Q: What does r2SCAN ΔSCF on r2SCAN+rVV10 geometries give for an F atom (bonded to C; one of 2 alike) of intact adsorbed CF2 on clean Si(100)-p(2×2) surface with asymmetric dimers (at a coverage of 0.85/nm²)?
A: The core-level F 1s binding energy (from the vacuum level of the adsorbate-free surface, calibrated to one measured line) is 691.15 eV.

Task: estimate the r2SCAN+rVV10 result for the reaction Ru(PhEt)(Et-chd) → Ru(PhEt)* + Et-chd (Ru(PhEt)(Et-chd) = (1-ethyl-1,4-cyclohexadiene)(ethylbenzene)ruthenium) on a-TiO₂ with a surface OH coverage of 4.1 per nm² (in-plane cell area 1.46 nm²) (remark: its electronic state is in doubt; may be too low, as electrons probably enter the slab's coarsely sampled conduction band; one patch of a glass that a learned potential made).
Answer: lower bound on the transition state's imaginary frequency 47 cm-1

Q: What does DD-PBE0 on HSE06 geometries give for a Hᵢ center in theta-Al₂O₃ (C2/m, No. 12) (charge 0, spin 1/2, about Cs symmetry, nucleus: O with 3 Al at 1.76 to 1.83 Å, 2.46 Å from the atom with the most spin) (remark: this charge is never the stable one)?
A: The isotropic ¹⁷O hyperfine coupling a is -32.9 MHz, the axial ¹⁷O hyperfine coupling b (A∥ = a + 2b) is -6.96 MHz, the quadrupole coupling eQVzz/h of ¹⁷O is 3.61 MHz and the net spin on the atom (in its Voronoi cell) is 0.040 electrons.

Task: estimate the r²SCAN result for the Shockley partial of 30° character in cubic Cd1 Te1 (F4̄3m, No. 216) (Burgers vector 1/6⟨112⟩, line along ⟨110⟩, glide plane (111), core structure: shuffle set, without the glide set's core column, dipole array with cores 21 Å apart) (remark: not checked against measurements; the cell has little or no gap, so it may not be converged).
Answer: shortest Cd-Te bond (at the Cd core) 2.72 Å and longest Cd-Te bond (at the Cd core) 2.95 Å

Q: What does LAK on r2SCAN geometries give for an In atom (bonded to 5 O and 1 H; to 5 O without the defect; 2.02 Å from the defect) at interstitial H (charge -1; as H on metal; nearest metals In at 1.9 Å, In at 2.0 Å, Zn at 2.2 Å, Ga at 3.2 Å and Zn at 3.3 Å) in low-density amorphous InGaZnO₄ (5.53 g/cm³) (remark: such values missed their lab check, which had only other elements; a learned potential made the glass; usually not the lowest form at this charge)?
A: The quadrupole coupling C_Q of ¹¹⁵In is -162 MHz.

Task: estimate the optB88-vdW//r2SCAN+rVV10 result for the reaction C4H12NOSi* + H* → C4H13NOSi at a full inhibitor layer of bis(dimethylamino)dimethylsilane (bound by SiMe2(NMe2)2 + H* → SiC4H12N* + C2H7N; 0.7 per nm²) on SiOCH model surface of methylated a-SiO₂ (2.8 Si-CH₃/nm², 1.4 OH/nm²) (in-plane cell area 1.45 nm²) (remark: r2SCAN+rVV10 missed its lab check on layers' densities and losses; from a constrained structure, not a true saddle; one patch of a glass that a learned potential made; the products lie above the transition state; the saddle may be that of another motion; the slab may have a lower form).
Answer: activation barrier 5.48 eV

Q: What does binary-encounter-Bethe (BEB) theory on Hartree-Fock orbitals with an ωB97M-V threshold give for gaseous Zn(OMe)2 (name: dimethoxozinc) (remark: not checked against measurements)?
A: The peak total electron-impact ionization cross section is 11.5 Å² and the electron energy at the peak of the ionization cross section is 89 eV.

Task: estimate the ωB97M-V without VV10//ωB97X-D3(BJ) result for gaseous AlCl(NH2)2 (name: diamidochloroaluminium).
Answer: dipole moment 2.41 D

Task: estimate the r2SCAN+rVV10//rev-vdW-DF2 result for the reaction Al(acac)(CH3)2* → Al(acac)(CH3)* + CH3* on Mo(111) (acac: acetylacetonate) (remark: this method puts whole depositions too far uphill).
Answer: reaction energy (each species adsorbed separately) -0.77 eV

Task: estimate the BEEF-vdW on rescaled rev-vdW-DF2 geometries result for As substituting for one Rh atom 4.5 Å beneath the stepped Rh(211) surface (remark: the same calculation in rev-vdW-DF2 missed its lab check on pure metals).
Answer: substitution energy (As taken from gaseous AsH3 minus 3/2 H2, Rh returned to solid Rh) -0.73 eV

Q: What does rev-vdW-DF2//r2SCAN+rVV10 give for the ligand transfer F* + Hacac → acac* + HF, which hands acac to a top Ga atom (originally bonded to 3 F and 2 O) on fluorinated β-Ga₂O₃(010) with 11.6 F/nm² (1.37 nm² slab cell) (remark: r2SCAN+rVV10 missed its lab check on barriers; a lower path may exist; the saddle may be that of another motion; the surface is metastable, as it has a lower form)?
A: The activation barrier (from the adsorbed state) is 0.97 eV, the transition-state energy (relative to the separated reactants) is -0.73 eV, the reverse barrier (from the adsorbed products) is 0.49 eV and the overall barrier (largest rise from any state to a later one, desorption included) is 1.06 eV.

Q: What does HSE give for interstitial H near the interface of nitrided SiO2 on 4H-SiC(11-20) (d = 1.5 Å from interface 2 into a-SiO₂, bonding: 1 N (q = +1), 1 Si (q = -1)) (remark: one site in one model; shallow levels aren't counted; its depth differs with its charge)?
A: The stable charge with the Fermi level at the VBM of 4H-SiC is 1 e and the stable charge with the Fermi level at the CBM of 4H-SiC is -1 e.

Q: What does HSE06 (partly with r2SCAN force constants) + T-matrix and Boltzmann transport give for a Mn(Si) center in 4H-SiC (P6₃mc, No. 186) (4H polytype, quasi-cubic (k) Si site, charge +1, 2 unpaired electrons, no free-carrier scattering, 1e20 defects/cm³, 300 K, relaxation-time approximation) (remark: the same calculation in r2SCAN missed its lab check on dopants that give free carriers; the defect's scattering is probably a little low; leaves out scattering by the defect's spin or reorientation; from a small supercell, whose images affect the defect strongly)?
A: The phonon frequency (below which 50% of the heat is carried) is 3.2 THz and the phonon mean free path (below which 50% of the heat is carried) is 1300 nm.

Q: What does PBEsol on rescaled r2SCAN geometries give for cleavage along the (111) plane of cubic C (Fd3̄m, No. 227) (bulk interplanar distance at the cut d = 1.54 Å, reconstructed, in-plane cell lengths 2.52 and 4.36 Å) (remark: not checked against measurements; may be of another magnetic state)?
A: The relaxed work of separation (both faces together, for the lowest structure found in r2SCAN) is 7.57 J/m².

Task: estimate the RPBE result for hexagonal B2 Co3 Zr1 (P6/mmm, No. 191) (remark: the lattice has imaginary phonons at 295 K in one or more functionals).
Answer: lattice constant a 4.8914 Å and lattice constant c 3.0538 Å
Experiment gives it a = 4.863, c = 3.043 Å (diffraction).

Q: What does r2SCAN ΔSCF on r2SCAN+rVV10 geometries give for a surface Cu atom (bonded to 8 Cu, and to O of the adsorbate; 0.1 Å above the adsorbate-free surface's top heavy atom; one of 4 alike) beside reacted O3 (split into O (on Cu) and O2 (on Cu)) on bare Cu(100) (coverage 0.99 per nm²) (remark: other products may be lower)?
A: The core-level Cu 2p3/2 binding energy (from the Fermi level, calibrated to one measured line) is 932.29 eV, the core-level Cu 2p3/2 binding-energy shift (relative to the substrate's own line) is -0.52 eV, the initial-state part of the Cu 2p3/2 shift (relative to the substrate's own line) is -0.44 eV and the final-state (screening) part of the Cu 2p3/2 shift (relative to the substrate's own line) is -0.08 eV.